Within DFT (PBE), cubic NiSi$_{2}$ [Fm$\bar{3}$m] (shear strain of +0.75% between the [001] and [110] directions) (remark: without LO-TO splitting) is found to have a highest zone-center phonon frequency of 316 cm-1.
hexagonal C$_{6}$Nb$_{2}$TaV$_{3}$ [P$\bar{6}$] was studied in PET-OMat-S (machine-learned potential), where its formation energy equals -0.03 eV/atom.
orthorhombic BaF$_{4}$Ni [Cmc2$_{1}$] (ε_[100] = +1.5%, uniaxial) was studied in vdW-DF, where its largest spin moment on one atom equals 1.705 μB. Experiment gives unstrained BaF4Ni (Cmc21) an ordered moment of 1.96 μB (for Ni, 4.2 K, powder neutron diffraction).
cubic NdO$_{6}$SrTaZn [F$\bar{4}$3m] was studied in SevenNet-l3i5 (machine-learned potential) (remark: not the ground state), where its formation energy equals -2.67 eV/atom.
Within LAK, orthorhombic O$_{6}$Sr$_{2}$TiZr [Pmm2] (remark: doubtful) is found to have a hole mass (harmonic mean over directions) of 1.455 m_e.
cubic SSe$_{3}$Zn$_{4}$ [P$\bar{4}$3m] was studied in r2SCAN meta-GGA, where its volume equals 21.9 Å³/atom.
Within r2SCAN meta-GGA, cubic Ag$_{3}$Pt [Pm$\bar{3}$m] (+0.75% biaxial strain parallel to (001)) is found to have a density of states within about 0.2 eV of the Fermi level of 0.256 states/eV per atom, a mean Fermi velocity of 9.428 10⁵ m/s, an energy relative to the unstrained cell of 0.304 meV/atom and a mean in-plane stress, positive in tension of 0.542 GPa.
Within rev-vdW-DF2, monoclinic AlIn$_{2}$N$_{3}$ [C2/m] is found to have a density of 4.858 g/cm³, a mean distance to the nearest neighbour of 1.940 Å, a lattice constant a of 14.69 Å, a lattice constant b of 3.322 Å, a lattice constant c of 9.247 Å and a β of the conventional cell of 115.2 °.
Within DFT (PBE), monoclinic GeHfIn$_{2}$O$_{7}$ [Cm] is found to have a density of 6.154 g/cm³, a mean distance to the nearest neighbour of 1.904 Å, a lattice constant b of 9.063 Å, a lattice constant c of 5.340 Å, a β of the conventional cell of 101.5 ° and a mean distance from the Hf site to its 4 nearest neighbours of 1.975 Å.
Within LAK, cubic La$_{2}$NiO$_{6}$Ti [Fm$\bar{3}$m] (remark: doubtful: it includes the strain energy of another functional's geometry) is found to have a formation energy of -3.25 eV/atom.
Within DFT (PBEsol), tetragonal Al$_{2}$LaO$_{6}$Y [P4/mmm] (at a pressure of 10 GPa) is found to have a volume of 9.9 Å³/atom.
Within MACE-MPA-0 (machine-learned potential), tetragonal Ba$_{3}$O$_{9}$TiZr$_{2}$ [P4/mmm] is found to have a formation energy of -3.31 eV/atom.
Within DFT (PBEsol), trigonal C$_{2}$Cs$_{2}$Pt [P$\bar{3}$m1] is found to have a computed band gap of 1.14 eV.
Within PET-OMAD-S (machine-learned potential), Co2ZrSi2 [I4/mmm] (-1.5% uniaxial strain along [001]) is found to have an energy relative to the unstrained cell of 2.385 meV/atom and a uniaxial stress, positive in tension of -3.930 GPa.
monoclinic Ge$_{4}$Ni$_{2}$PtRu [Pm] (+1.5% biaxial strain parallel to (010)) was studied in DFT-LDA, where its volume equals 14.0 Å³/atom.
Within GW (G₀W₀@PBE), rhombohedral O$_{6}$Pb$_{2}$TiZr [R3m] is found to have a computed smallest direct gap of 3.939 eV.
monoclinic Cd$_{2}$MgO$_{5}$Zn$_{2}$ [C2/m] (ε_[100] = -0.75%, uniaxial) was studied in DFT (PBE), where its lattice constant a equals 9.926 Å, its lattice constant b equals 4.562 Å, its lattice constant c equals 7.110 Å, its density equals 6.620 g/cm³, its mean distance to the nearest neighbour equals 2.144 Å and its shortest distance from Zn to its first shell of neighbours equals 2.126 Å.
hcp Cd [P63/mmc] (at 2 GPa) was studied in DFT (PBEsol), where its computed band gap equals 0.00 eV. Experimentally, Cd (P63/mmc) at ambient pressure has a band gap of 0 eV (a metal, no gap).
Li4Sr [P63/mmc] (-1.2% uniaxial strain along [0001]) was studied in DFT (PBE), where its density of states within about 0.4 eV of the Fermi level equals 0.635 states/eV per atom, its energy relative to the unstrained cell equals 0.234 meV/atom and its uniaxial stress, positive in tension equals -0.264 GPa.
A freestanding sheet of GaIn$_{5}$Se$_{6}$ (biaxial in-plane strain ε = +4.8%) was studied in DFT (PBE), where its ionization energy equals 5.74 eV.
tetragonal InN$_{2}$Ti [P4/mmm] was studied in DFT-LDA (remark: without LO-TO splitting), where its highest zone-center phonon frequency equals 539 cm-1.
Within r2SCAN meta-GGA, antifluorite Ca$_{2}$Si is found to have a density of 1.952 g/cm³, a mean distance to the nearest neighbour of 3.104 Å, a lattice constant a of 7.168 Å and a mean distance from the Ca site to its 4 nearest neighbours of 3.104 Å. Experimentally, Ca2Si (Pnma) has a density of 2.12 g/cm³ (X-ray density).
Within DFT (PBE), FeIrMn2 [Fm-3m] is found to have a net magnetic moment of 1.77 μB/atom.
cubic NZr [Fm$\bar{3}$m] (lattice fixed to that of TiN) was studied in DFT (PBE), where its density of states within about 0.2 eV of the Fermi level equals 0.263 states/eV per atom, its mean Fermi velocity equals 12.06 10⁵ m/s, its shear modulus (Hill average) equals 244.6 GPa, its Young's modulus (Hill average) equals 648.3 GPa, its elastic constant C11 equals 1379 GPa and its elastic constant C12 equals 236.3 GPa. In the lab, unstrained NZr (cubic rocksalt, Fm-3m) shows a shear modulus of 157 GPa. In the lab, unstrained NZr (fcc, Fm-3m) shows a Young's modulus of 510 GPa.